Calculated properties

La3In5O12 (Ia-3d) / HSE06 / calculated direct band gap: 3.67 eV
Al2SnSe (aluminum tin selenide) (I-42d) / HSE06 / calculated direct band gap: 1.63 eV
β-TaON (P21/c) / HSE06 / calculated direct band gap: 3.40 eV / calculated energy gap including spin-orbit interaction: 3.16 eV / mass density: 11.01 g/cc / decomposition energy (negative if stable): -38 meV per atom [experiment: smallest direct gap = 2.67 eV (powder, optical), band gap = 2.29 eV]
AgCuHgSnS4 (I-4) / HSE06 / calculated direct band gap: 0.75 eV / calculated energy gap including spin-orbit interaction: 0.72 eV
KLiZnO2 (potassium lithium zinc oxide) (C2/m) / HSE06 / calculated direct band gap: 3.96 eV
CsGdHgTe3 (cesium gadolinium mercury telluride) (Cmcm) / HSE06 / calculated direct band gap: 1.74 eV
calcite CaCO3 (R-3c) / HSE06 / calculated direct band gap: 7.33 eV
ZnO (zinc oxide) (F-43m) / HSE06 / calculated direct band gap: 2.38 eV / mass density: 5.66 g/cc / decomposition energy (negative if stable): 11 meV per atom [experiment: band gap = 3.27 eV (zinc blende); ZnO (zincite, P63mc): density = 5.67 g/cm³]
IrSb2 (iridium antimonide) (P21/c) / HSE06 / calculated direct band gap: 1.07 eV
defect chalcopyrite ZnAl2Se4 / HSE06 / calculated direct band gap: 3.30 eV [experiment: band gap = 3.52 eV (at 13 K, by optical spectroscopy, on a single crystal)]
K2MgWO2(AsO4)2 (P1) / HSE06 / calculated direct band gap: 4.79 eV
K2MgMo2O8·2H2O (P-1) / HSE06 / calculated direct band gap: 5.96 eV